As measured, BaF2 (Fm-3m) has a volume of 19.86 Å³/atom (diffraction). r2SCAN+rVV10 gives cubic BaF2 (Fm-3m) a volume of 19.5 A^3/atom.
r2SCAN predicts that WNb (Pm-3m) has a volume of 16.9 A^3/atom.
In the lab, HAlO2 (Pmn21) shows a volume of 7.05 Å³/atom (diffraction). PBE predicts that HAlO2 (Pmn2_1) has a volume of 7.2 A^3/atom.
Experiment gives LaSe (Fm-3m) a volume of 27.82 Å³/atom (diffraction). LDA gives B1 LaSe a volume of 26.7 A^3/atom.